DFT results

| Formula | Space group | Case | Theory | Result | experimental value |
|---|---|---|---|---|---|
| InPS4 | I-4 | neutral In vacancy, 30-atom cell | HSE06@PBE | computed largest energy gap near the Fermi level 1.226 eV; computed HOMO-LUMO energy gap ΔEHL 0.864 eV; cell spin magnetic moment 1 μ_B; maximum atom-resolved spin moment 0.203 μ_B | undoped InPS4 (I-4): band gap 3.44 eV |
| HgSbSe2S | - | nanosheet | PBEsol | hole effective mass (harmonic mean over directions) 0.258 m_e; enthalpy of mixing from the two-dimensional end members HgSbS3 and HgSbSe3 of the same structure type 2.685 meV atom⁻¹ | - |